O4SSb4Se (Pm, monoclinic); rVV10; volume: 22.0 Å³/atom
Y3PdAg2 (P4/mmm); PET-OMat-S (machine-learned potential); formation energy: -0.52 eV/atom
N4NbRuZr2 (Pmm2, orthorhombic); WC; density of states within about 0.2 eV of the Fermi level: 0.614 states/eV per atom
BrCaCsI3K (Imm2, orthorhombic); DFT (PBEsol) (remark: without LO-TO splitting); highest zone-center phonon frequency: 224 cm-1
Rh3Sb (Pm-3m, cubic), +2.4% biaxial strain in the (001) plane; DFT-LDA; density of states within about 0.2 eV of the Fermi level: 0.630 states/eV per atom; mean Fermi velocity: 3.232 10⁵ m/s; energy relative to the unstrained cell: 17.21 meV/atom; mean in-plane stress, positive in tension: 7.296 GPa
ordered In0.25Al0.75As0.25Sb0.75 (R3m, rhombohedral), on the lattice of GaAl3AsSb3; r2SCAN meta-GGA; lowest optical phonon at the zone centre (negative if imaginary): 30.95 cm⁻¹
NRuTa2 (P-6m2, hexagonal); r2SCAN meta-GGA; density of states within about 0.2 eV of the Fermi level: 0.859 states/eV per atom; mean Fermi velocity: 2.917 10⁵ m/s; Drude plasma energy (mean over directions): 4.547 eV; Drude plasma energy (in the basal plane): 5.270 eV; Drude plasma energy (along c): 2.546 eV; resistivity times mean free path, ρλ (mean over directions): 9.286 10⁻¹⁶ Ω m²
Pt2Ta (Cmcm, orthorhombic), +1.5% uniaxial strain along [100]; HSE06 hybrid DFT; volume: 16.1 Å³/atom; vs measured: unstrained Pt2Ta (Cmcm): volume 15.90 Å³/atom (diffraction)